Relaxed structures from a DFT study of Gd on Si's site in Si3N4 (P63/m)

They can include metastable forms and reference structures, such as a clean host or a free molecule. Learned potentials proposed many of the starting structures, and made any amorphous part.

A periodic cell (GdN48Si35, charge -3), relaxed in DD-RSH-CAM:
84
Lattice="3.8028 -6.5866 5.8122 -7.6055 0 5.8122 -3.8028 -6.5866 -5.8122" pbc="T T T"
N -6.367 -6.419 -2.151
N -2.37 -4.563 -2.186
N -2.844 -8.722 -2.103
Si -1.435 -7.763 -2.11
Si -4.025 -3.979 -2.091
N -1.166 -11.174 -1.095
N -5.216 -8.473 -0.88
N -1.373 -1.922 -0.766
N -8.954 -6.832 -0.742
N -1.44 -6.69 -0.735
Si -6.194 -5.481 -0.7
Si -1.556 -4.99 -0.729
N -4.764 -4.483 -0.628
Si -3.733 -9.246 -0.461
Gd -0.365 -10.333 0.707
N -7.513 -8.787 0.72
N -2.428 -8.828 0.715
Si -5.808 -8.229 0.745
Si -8.894 -7.748 0.745
Si -1.277 -7.563 0.743
N -2.366 -4.537 0.745
N -3.79 -2.191 0.698
Si -2.209 -1.478 0.685
N 0.201 -8.259 0.817
N -6.129 -6.434 0.755
Si -3.976 -3.911 0.761
Si -3.749 -9.238 1.922
N -1.373 -1.925 2.119
Si -2.522 -12.034 2.241
Si -5.409 -11.667 2.164
N -3.857 -10.988 2.156
N -8.935 -6.837 2.232
N -1.489 -6.701 2.218
Si -6.171 -5.476 2.189
Si 1.426 -5.346 2.184
Si -9.11 -5.109 2.186
Si -1.555 -5 2.208
N -7.523 -4.407 2.23
N -4.775 -4.438 2.19
N 0.031 -4.329 2.19
Si -7.345 -2.697 2.178
Si 0.229 -2.601 2.235
N -5.253 -8.486 2.374
N -1.137 -11.18 2.513
N -2.825 -8.767 3.548
N 1.264 -6.442 3.526
N -3.809 -2.202 3.536
N -6.212 -11.225 3.631
Si -7.815 -10.518 3.559
N -0.033 -8.837 3.607
Si 1.554 -8.134 3.573
Si -1.439 -7.775 3.589
N -2.414 -4.576 3.645
Si -3.984 -3.887 3.607
N -6.56 -2.165 3.638
Si -2.249 -1.493 3.551
Si -5.159 -1.158 3.615
N -6.2 -6.334 3.7
N -7.636 -8.799 3.795
Si -6.058 -8.062 3.775
Si -3.559 -9.267 5.014
Si 1.28 -5.473 4.982
N -4.799 -4.31 5.034
Si -5.312 -11.691 5.083
N -3.732 -10.985 5.05
N -5.109 -8.502 5.146
N -1.432 -6.822 5.061
Si -6.178 -5.324 5.087
Si -1.601 -5.09 5.085
N -0.051 -4.412 5.077
N -7.576 -4.315 5.117
Si -7.375 -2.603 5.102
N -6.002 -11.32 6.544
N -2.752 -8.801 6.518
Si -1.381 -7.757 6.513
N 1.373 -6.353 6.516
N -5.943 -6.181 6.528
N -2.461 -4.677 6.521
Si -3.981 -3.879 6.49
Si -5.831 -7.893 6.575
N -6.561 -2.116 6.56
N -4.794 -4.323 7.916
N -5.08 -8.509 8.005
N -1.427 -6.81 7.966
